DFT results

ordered Hf0.8Zr0.2S2 [P-3m1] by rev-vdW-DF2 -> lattice constant a 3.621 Å, unit-cell edge length c 29.11 Å, calculated density 5.655 g/cc, ⟨dNN⟩ 2.547 Å
Mg4La4BiAs3O2 [Amm2] by r²SCAN -> mean density of states in a window of roughly ±0.4 eV centred on EF 0.444 states/eV per atom, shear modulus (VRH average) 50.09 GPa, Hill Young's modulus EH 124.0 GPa, Poisson's ratio from the Hill-averaged bulk and shear moduli 0.237, longitudinal sound velocity vl (polycrystalline) 4.854 km/s, transverse elastic wave velocity in the polycrystal 2.848 km/s
Sc3SbO3 [C2/m] by HISS -> calculated band-gap energy 0.00 eV
GaLuO3 [R3m], on the lattice of GaInO3 by r²SCAN -> electron effective mass m* 0.28 m0
Mg2Mn2S3Se [R-3m] by PET-OMat-S (machine-learned potential) (remark: not the ground state) -> elastic modulus C44 37.88 GPa, Poisson's ratio from the Hill-averaged bulk and shear moduli 0.250, longitudinal sound velocity vl (polycrystalline) 5.644 km/s, transverse elastic wave velocity in the polycrystal 3.260 km/s, Debye temperature (elastic) 407.9 K
HfMoW2Si4 [Pmmm] by GGA-PBEsol -> volume 14.8 Å³/atom
TiTaV2C4 [C2/m], in the unit cell of HfTaV2C4 by OFR2 -> mean density of states in a window of roughly ±0.2 eV centred on EF 0.498 states/eV per atom
Nb3Ru4Ni [I4/mmm] by GGA-PBEsol -> transverse elastic wave velocity in the polycrystal 2.901 km/s, Debye temperature (elastic) 396.5 K
TiRu8 [I4/mmm] by PET-MAD-S 1.6 (machine-learned potential) (remark: without LO-TO splitting) -> highest Γ-point phonon frequency 246 cm-1
YTaN2O [P4mm], at 10 GPa by HLE17 -> calculated band-gap energy 1.15 eV; vs measured: YTaN2O (alloy, Pnma) at ambient pressure: band gap 2.1 eV (diffuse reflectance)
Mo7Ru [Im-3m], in the unit cell of V7Ru by HISS -> mean density of states in a window of roughly ±0.2 eV centred on EF 0.657 states/eV per atom, shear modulus (VRH average) 217.8 GPa, Hill Young's modulus EH 578.3 GPa, elastic modulus C11 859.4 GPa, elastic modulus C12 409.4 GPa, elastic modulus C44 213.1 GPa
Ti2ZnN [R-3m] by r²SCAN -> formation energy per atom -1.15 eV per atom
Fe2Mo [P63/mmc] by LDA (remark: doubtful: it includes the strain energy of another functional's geometry) -> formation energy per atom -0.12 eV per atom
Sn2GePb [I-42d] by BEEF-vdW -> mean density of states in a window of roughly ±0.2 eV centred on EF 0.159 states/eV per atom
CoPtNi2Si4 [I4mm], on the lattice of CoPtNi2Al4 by GGA-PBEsol -> B0 150 GPa
ordered In0.2Ga0.8As [Cm] by HSE -> volume 23.9 Å³/atom
Mg3ZnGa2P2N8 [P1] by GGA-PBEsol -> calculated band-gap energy 2.46 eV
Ag3AsS4 [Pmn21], biaxial ε∥ = +1%, (100) plane by r²SCAN -> volume 22.7 Å³/atom; vs measured: unstrained Ag3AsS4 (Pmn21): volume 22.33 Å³/atom (diffraction)
InSbSe4 [P2/m] by HSE06+D3(BJ) -> mean density of states in a window of roughly ±0.4 eV centred on EF 0.423 states/eV per atom
AlB2 [P6/mmm], uniaxially strained by +3% along [11-20] by HSE12s -> volume 8.6 Å³/atom
SnGeS2Se2 [Cm], +2% equibiaxial strain in (100), other strain components zero by AK13 (remark: doubtful) -> hole effective mass (harmonic mean over directions) 0.860 m0
SrMg6Al2 [P4/mmm] by vdW-DF-cx -> volume 24.5 Å³/atom
KHF2 [R-3m] by GGA-PBEsol -> shear modulus (VRH average) 5.33 GPa, Hill Young's modulus EH 14.87 GPa, elastic modulus C11 30.87 GPa, elastic modulus C12 15.84 GPa, elastic modulus C13 19.85 GPa
Ti3Mo2Al [P4/mmm] by GGA-PBEsol -> B0 153 GPa